DFT results

MACE-MPA-0 (machine-learned potential) run on Ca2NiWO6 in Fm-3m finished: isotropic shear modulus μ (Hill approximation) = 75.48 GPa, polycrystalline Young's modulus (Hill) = 195.9 GPa, C11 = 273.3 GPa, C12 = 105.5 GPa, C44 = 70.36 GPa
PET-OMAD-S (machine-learned potential) run on rutile GeO2 in P42/mnm finished: isotropic shear modulus μ (Hill approximation) = 128.8 GPa, polycrystalline Young's modulus (Hill) = 325.2 GPa, C11 = 282.7 GPa, C12 = 179.7 GPa, C13 = 164.6 GPa, C33 = 528.9 GPa; vs expt.: shear modulus 150 GPa (tetragonal), Young's modulus 378 GPa (tetragonal, isotropic average), C11 337.2 GPa (single crystal, ultrasonics), C12 188.2 GPa (rutile structure, 298 K), C13 187.4 GPa (rutile structure, 298 K), C33 599.4 GPa (single crystal, ultrasonics)
MACE-MPA-0 (machine-learned potential) run on ordered Mg₀.₂₅Cd₀.₇₅O in P3m1, trigonal finished: isotropic shear modulus μ (Hill approximation) = 22.32 GPa, polycrystalline Young's modulus (Hill) = 61.92 GPa, C11 = 115.3 GPa, C12 = 69.77 GPa, C13 = 78.38 GPa, C33 = 147.1 GPa
GGA-PBEsol run on AgLiSe in F4̄3m, cubic finished: isotropic shear modulus μ (Hill approximation) = 19.08 GPa, polycrystalline Young's modulus (Hill) = 51.20 GPa, C11 = 73.78 GPa, C12 = 43.89 GPa, C44 = 22.47 GPa
PET-OMAD-S (machine-learned potential) run on MoRe₂O₉ in Cmmm, orthorhombic finished: isotropic shear modulus μ (Hill approximation) = 111.7 GPa, polycrystalline Young's modulus (Hill) = 277.9 GPa
GGA-PBE run on YKF₄ in R3̄m, rhombohedral finished: isotropic shear modulus μ (Hill approximation) = 26.42 GPa, polycrystalline Young's modulus (Hill) = 67.23 GPa, C11 = 97.08 GPa, C12 = 44.99 GPa, C13 = 25.24 GPa
MACE-MPA-0 (machine-learned potential) run on FeLi₆Cl₈ Suzuki phase finished: isotropic shear modulus μ (Hill approximation) = 17.50 GPa, polycrystalline Young's modulus (Hill) = 44.43 GPa, C11 = 49.59 GPa, C12 = 23.33 GPa, C44 = 21.22 GPa, Poisson's ratio from the Hill-averaged bulk and shear moduli = 0.269
AM05 run on fluorite ZrO₂ finished: isotropic shear modulus μ (Hill approximation) = 111.1 GPa, polycrystalline Young's modulus (Hill) = 290.3 GPa, C11 = 546.5 GPa, C12 = 102.5 GPa, C44 = 67.11 GPa; vs expt.: Young's modulus 200 GPa (cubic, ceramic, 293 K), C11 410 GPa (cubic, single crystal, Y2O3-stabilised, 4-20 wt% Y2O3), C12 110 GPa (cubic, single crystal), C44 60 GPa (cubic, single crystal, Y2O3-stabilised, 4-20 wt% Y2O3); ZrO2 (monoclinic, P21/c): shear modulus 96 GPa (polycrystal, 298 K)
MACE-MPA-0 (machine-learned potential) run on GaInPSb in R3m, rhombohedral, pressure: 3 GPa finished: isotropic shear modulus μ (Hill approximation) = 25.65 GPa, polycrystalline Young's modulus (Hill) = 68.60 GPa, C11 = 110.8 GPa, C12 = 53.35 GPa, C13 = 44.46 GPa, C33 = 126.0 GPa
PET-OMat-S (machine-learned potential) run on MoNi₂ in P6₃/mmc, hexagonal finished: isotropic shear modulus μ (Hill approximation) = 104.6 GPa, polycrystalline Young's modulus (Hill) = 272.8 GPa, C11 = 381.6 GPa, C12 = 161.3 GPa, C13 = 156.6 GPa, C33 = 372.0 GPa
MACE-MPA-0 (machine-learned potential) run on Si₂CO₆ in C2, monoclinic finished: isotropic shear modulus μ (Hill approximation) = 68.38 GPa, polycrystalline Young's modulus (Hill) = 163.6 GPa
PET-OMat-S (machine-learned potential) run on AlGa₅P₃Sb₃ in R3, rhombohedral finished: isotropic shear modulus μ (Hill approximation) = 29.60 GPa, polycrystalline Young's modulus (Hill) = 75.44 GPa, C11 = 97.34 GPa, C12 = 38.65 GPa, C13 = 26.50 GPa, C33 = 124.6 GPa
MACE-MPA-0 (machine-learned potential) run on PbCdRh₂Li₄ in R3m, rhombohedral finished: isotropic shear modulus μ (Hill approximation) = 19.36 GPa, polycrystalline Young's modulus (Hill) = 52.55 GPa, C11 = 106.2 GPa, C12 = 45.39 GPa, C13 = 33.03 GPa, C33 = 117.5 GPa
GGA-PBEsol run on GaAlN2 in P3m1 finished: isotropic shear modulus μ (Hill approximation) = 112.9 GPa, polycrystalline Young's modulus (Hill) = 284.2 GPa, C11 = 363.2 GPa, C12 = 132.6 GPa, C13 = 97.75 GPa
MACE-MPA-0 (machine-learned potential) run on Co₆MoTa in P4/mmm, tetragonal finished: isotropic shear modulus μ (Hill approximation) = 121.6 GPa, polycrystalline Young's modulus (Hill) = 309.8 GPa, C11 = 352.8 GPa, C12 = 173.8 GPa, C13 = 165.2 GPa, C33 = 342.1 GPa
MACE-MPA-0 (machine-learned potential) run on Sr₅Sb₃O₁₂ in P1̄, triclinic finished: isotropic shear modulus μ (Hill approximation) = 57.08 GPa, polycrystalline Young's modulus (Hill) = 145.7 GPa, Poisson's ratio from the Hill-averaged bulk and shear moduli = 0.276, polycrystalline longitudinal sound velocity = 5.745 km/s, transverse wave speed cT in a polycrystalline solid = 3.195 km/s, Debye temperature ΘD from the average sound velocity = 431.7 K
PET-OMAD-S (machine-learned potential) run on Sn₄Ge₉C₃ in P3m1, trigonal finished: isotropic shear modulus μ (Hill approximation) = 36.17 GPa, polycrystalline Young's modulus (Hill) = 93.21 GPa, C11 = 117.6 GPa, C12 = 46.82 GPa, C13 = 45.08 GPa, C33 = 156.1 GPa
SevenNet-l3i5 (machine-learned potential) run on Zn₅S₂Se₂Te in Imm2, orthorhombic finished: isotropic shear modulus μ (Hill approximation) = 22.54 GPa, polycrystalline Young's modulus (Hill) = 59.99 GPa, Poisson's ratio from the Hill-averaged bulk and shear moduli = 0.331, polycrystalline longitudinal sound velocity = 4.303 km/s, transverse wave speed cT in a polycrystalline solid = 2.164 km/s, Debye temperature ΘD from the average sound velocity = 252.8 K
MACE-MPA-0 (machine-learned potential) run on Al₂GaInO₆ in Cm, monoclinic finished: isotropic shear modulus μ (Hill approximation) = 45.94 GPa, polycrystalline Young's modulus (Hill) = 124.3 GPa, Poisson's ratio from the Hill-averaged bulk and shear moduli = 0.353, polycrystalline longitudinal sound velocity = 6.368 km/s, transverse wave speed cT in a polycrystalline solid = 3.035 km/s, Debye temperature ΘD from the average sound velocity = 455.1 K
r2SCAN+rVV10 run on PbAs₂Se₂Te₂ in R3̄m, rhombohedral finished: isotropic shear modulus μ (Hill approximation) = 23.90 GPa, polycrystalline Young's modulus (Hill) = 59.09 GPa, C11 = 95.43 GPa, C12 = 22.40 GPa, C13 = 21.96 GPa
PET-OMat-S (machine-learned potential) run on HgZn2SeTe2 in I-4m2 finished: isotropic shear modulus μ (Hill approximation) = 19.76 GPa, polycrystalline Young's modulus (Hill) = 51.25 GPa, C11 = 73.82 GPa, C12 = 19.23 GPa, C13 = 33.14 GPa, C33 = 59.61 GPa
SevenNet-0 (machine-learned potential) run on HfMgB₄ in Pmmm, orthorhombic finished: isotropic shear modulus μ (Hill approximation) = 90.66 GPa, polycrystalline Young's modulus (Hill) = 233.6 GPa
SevenNet-l3i5 (machine-learned potential) run on SnNi in Pm3̄m, cubic, cell parameters taken from NiAl finished: isotropic shear modulus μ (Hill approximation) = 66.70 GPa, polycrystalline Young's modulus (Hill) = 190.5 GPa, C11 = 494.4 GPa, C12 = 413.7 GPa, C44 = 93.41 GPa, Poisson's ratio from the Hill-averaged bulk and shear moduli = 0.428
GFN1-xTB (tight binding) run on rock-salt VN in Fm-3m finished: isotropic shear modulus μ (Hill approximation) = 44.49 GPa, polycrystalline Young's modulus (Hill) = 122.3 GPa, C11 = 215.3 GPa, C12 = 137.2 GPa, C44 = 48.51 GPa; vs expt.: shear modulus 159 GPa (isotropic average), Young's modulus 357 GPa (NaCl type); VN (Fm-3m): C11 533 GPa (film, line-focus acoustic microscopy), C12 135 GPa (film, line-focus acoustic microscopy), C44 133 GPa (film, line-focus acoustic microscopy)